Simulation summary

Crystal & Space group & System & experiment & Functional & Remark & Result \\
\hline
Mg2O3Ta & C2/m, No. 12 & - & - & DFT (r2SCAN) & - & density of electronic states g(E) within roughly 0.4 eV on either side of the Fermi level 0.296 states/eV per atom; highest Γ-point phonon frequency of the simulation cell 560.0 cm-1 \\
Si4Ti3Zr & Cm, No. 8 & - & - & hybrid DFT (HSE06) & - & ΔHf -0.84 eV/atom \\
CdCl3FKRb & Imm2, No. 44 & - & - & hybrid DFT (HSE06) & - & ΔHf -1.96 eV/atom \\
HfO8Si2Ti & I-4m2, No. 119 & - & - & PBEsol+DMFT & - & largest long-lived d-shell local moment in the paramagnetic state 0.000 μB; largest instantaneous d-shell moment m_inst 1.149 μB \\
molybdenum diphosphide & Cmc21, No. 36 & biaxial ε∥ = +1%, (100) plane & MoP2 (Cmc21): a = 3.145, b = 11.184, c = 4.984 Å (X-ray powder diffraction, on the paper's own axes) & DFT (r2SCAN) & - & a 3.144 angstrom; unit cell dimension b 11.31 angstrom; unit-cell parameter c 5.050 angstrom; ρ 5.841 g/cm3; ⟨dNN⟩ 2.279 angstrom; shortest Mo–X distance (X in the first shell) 2.489 angstrom \\
Ag2CaS2 & I41/amd, No. 141 & - & - & DFT (r2SCAN) & - & average volume per atom 21.6 Å^3/atom \\
BeP4SiSnZn & I-4, No. 82 & - & - & DFT (PBEsol) & without LO-TO splitting & highest optical phonon frequency at Γ 539 cm-1 \\
Pt3V2Zn & P4/mmm, No. 123 & ε_[001] = -1.5%, uniaxial & - & DFT (PBEsol) & - & density of electronic states g(E) within roughly 0.2 eV on either side of the Fermi level 0.613 states/eV per atom; E(ε) − E(0) 2.610 meV atom⁻¹; stress along the uniaxial loading direction (positive for tension) -3.881 GPa \\
Ni2Ta & P6/mmm, No. 191 & - & - & hybrid DFT (HSE06) & - & density of electronic states g(E) within roughly 0.2 eV on either side of the Fermi level 0.800 states/eV per atom; mean Fermi velocity ⟨vF⟩ 5.257 10⁵ m/s \\
CdO6PbTe & P312, No. 149 & - & - & DFT (r2SCAN) & - & lowest Γ-point phonon frequency excluding acoustic modes (imaginary reported as negative) 69.53 cm-1 \\
Sr2NF & R-3m & on the lattice of Ba2NF & - & GLLB-SC & - & computed lowest direct bandgap 3.467 eV \\
YPd6Si & P4/mmm & - & - & DFT (r2SCAN) & - & ΔHf -0.63 eV/atom \\
O6STe & R-3, No. 148 & in the unit cell of TeSeO6 & - & DFT (PBEsol) & - & computed lowest direct bandgap 0.847 eV \\
BaPb3O4 & I4mm & - & - & mBJ & - & computed lowest direct bandgap 3.193 eV \\
Mn2NiSr & R3m, No. 160 & - & - & DFT (PBEsol) & not the ground state & lowest Γ-point phonon frequency excluding acoustic modes (imaginary reported as negative) 77.12 cm-1 \\
GaAl2As3 & Cmc21 & on the lattice of GaAl2P3 & - & DFT (LDA) & - & computed E_gap 1.50 eV \\
Sr2HfZrO6 & Pm & - & - & DFT (PBEsol) & - & θD from elastic constants 314.3 K \\
MoRh & P4/mmm, No. 123 & - & - & DFT (r2SCAN) & without LO-TO splitting & highest optical phonon frequency at Γ 190 cm-1 \\
BaLaN4 & C2, No. 5 & - & - & DFT (PBEsol) & - & lowest Γ-point phonon frequency excluding acoustic modes (imaginary reported as negative) 99.24 cm-1; electron-phonon coupling constant λ 0.415; electron MFP at 300 K 5.724 nm \\
Y3Zn2 & Cmmm, No. 65 & - & - & DFT (PBEsol) & - & average volume per atom 24.4 Å^3/atom \\
Br3Cl5Sr4 & Pm, No. 6 & - & - & DFT (PBEsol) & - & transverse wave speed cT in a polycrystalline solid 1.733 km/s; θD from elastic constants 183.1 K \\
Br5H2In & P1, No. 1 & - & - & rVV10 & - & average volume per atom 27.6 Å^3/atom \\
CdP2Sr2 & Cmc21, No. 36 & - & - & DFT (PBEsol) & - & average volume per atom 26.1 Å^3/atom \\
Cs2SrGe2Se2S2 & C2/m & - & - & DFT (PBEsol) & doubtful & low-frequency dielectric constant 15.9 \\